Simulation summary

MnScWO6 (P42nm)
functional: HSE06
computed band-gap energy: 2.79 eV

Cu6CmO8Cl (Fm-3m)
functional: r2SCAN
volume per atom: 12.4 Å³/atom

B2 ZrRh
functional: r2SCAN
⟨q_Bader⟩(Zr): 1.58 e
⟨q_Bader⟩(Rh): -1.58 e

ScCoRuGe (F-43m)
functional: r2SCAN
ω_p: 1.46 eV
√⟨v_F²⟩: 3.15 ×10⁵ m/s
product of resistivity and mean free path: 91.2 ×10⁻¹⁶ Ω m²

Mg3CrPt12 (P4/mmm)
functional: r2SCAN
⟨q_Bader⟩(Mg): 1.66 e
⟨q_Bader⟩(Cr): 1.21 e
⟨q_Bader⟩(Pt): -0.52 e

FeAl2Se3S (P1)
functional: r2SCAN
energy above hull (E_hull): 18 meV/atom
cohesive energy (E_coh): 4.07 eV atom⁻¹
theoretical density: 3.80 g/cm3

RhPt4Zn5 (P4/mmm)
functional: r2SCAN
4d orbital population per Rh atom (occupied states): 8.8
occupied Rh 4d band center relative to the Fermi level: -2.15 eV
5d orbital population per Pt atom (occupied states): 9.3
occupied Pt 5d band center relative to the Fermi level: -3.55 eV
3d orbital population per Zn atom (occupied states): 10
occupied Zn 3d band center relative to the Fermi level: -7.40 eV

Mn2FeAlO6 (P1)
functional: r2SCAN+U
modulus of rigidity: 82.0 GPa
Young's modulus: 216 GPa
Poisson ratio: 0.32
theoretical density: 4.88 g/cm3
K: 195 GPa
universal anisotropy factor A_U: 0.39

FePt2Au (P4/mmm)
functional: r2SCAN
modulus of rigidity: 52.4 GPa
Young's modulus: 145 GPa
Poisson ratio: 0.38
theoretical density: 17.5 g/cm3
K: 201 GPa
universal anisotropy factor A_U: 0.56

MnPaBr6 (R-3)
functional: r2SCAN+U+rVV10 shifted to the HSE06 gap
RI (long-wavelength limit): 1.91
optical dielectric constant: 3.64
589 nm refractive index: 1.95
birefringence in the long-wavelength limit: 0.006
589 nm birefringence: 0.007
Abbe value: 32

TlMnSbCl6 (P312)
functional: r2SCAN+U+rVV10
energy above hull (E_hull): 52 meV/atom
theoretical density: 3.69 g/cm3
formation energy with SOC: -1.196 eV atom⁻¹

Zr4FeZn3 (P4/mmm)
functional: r2SCAN
V_zz(Fe): -0.62 ×10²¹ V/m²
asymmetry parameter η of the Fe EFG tensor: 0.00

Ba2Pd4SnBi3 (P-4m2)
functional: r2SCAN+rVV10
theoretical density: 9.41 g/cm3

C18H14MnN8O4 (P-1)
functional: r2SCAN+rVV10
electron effective mass for density of states calculations: 2.8 m₀
300 K effective density of conduction-band states N_C: 1.2e+20 per cm³
energy separation to the next conduction band of the same spin: 0.21 eV
exchange splitting between the conduction band minima of the two spin channels: 0.24 eV
valence band DOS mass: 11 m₀
effective density of states in the valence band at 300 K: 9.3e+20 per cm³

Rb2Ge4O7 (P-3m1)
functional: r2SCAN
2p orbital population per O atom (occupied states): 5.1
centre of gravity of the occupied O 2p states with respect to the top of the valence band: -3.40 eV

YOF (Pnma)
functional: HSE06
computed band-gap energy: 6.66 eV
experimental value: YOF (R-3m): band gap = 7.2 eV (powder)

SnRuS (P2_1/c)
functional: r2SCAN
(ρλ)_max (worst transport axis): 49.9 ×10⁻¹⁶ Ω m²

AgGaSn3 (C2/m)
functional: r2SCAN
DOS at the Fermi level: 0.35 per eV per atom

SrIrO3 (Cmcm)
functional: HSE06
computed band-gap energy: 0.76 eV
experimental value: SrIrO3 (Pnma): band gap = 0 eV (a metal, no gap)

LiPaIr (P4/nmm)
functional: r2SCAN
volume-specific absorption cross-section σ_abs/V of a small sphere in H₂O (400–700 nm): 10 μm²/μm³
volume-specific absorption cross-section σ_abs/V of a small sphere in H₂O (700–1350 nm): 5.0 μm²/μm³

Zr3AsN (Cmcm)
functional: r2SCAN
modulus of rigidity: 95.9 GPa
Young's modulus: 242 GPa
Poisson ratio: 0.26
theoretical density: 7.21 g/cm3
K: 168 GPa
universal anisotropy factor A_U: 0.34

RbMn4(PO4)3 (Pnnm)
functional: r2SCAN+U
magnetic moment: 0.00 μ_B/atom

LaBiSb (Cmcm)
functional: r2SCAN+rVV10
partial DOS of La 5d states at E_F per eV and La atom: 0.35
partial DOS of La 4f states at E_F per eV and La atom: 0.12
partial DOS of Bi 6s states at E_F per eV and Bi atom: 0.013
partial DOS of Bi 6p states at E_F per eV and Bi atom: 0.41
partial DOS of Sb 5s states at E_F per eV and Sb atom: 0.049
partial DOS of Sb 5p states at E_F per eV and Sb atom: 0.34

Li3Tl2 (R-3m)
functional: r2SCAN
Fermi-level DOS including spin-orbit effects: 0.22 per eV per atom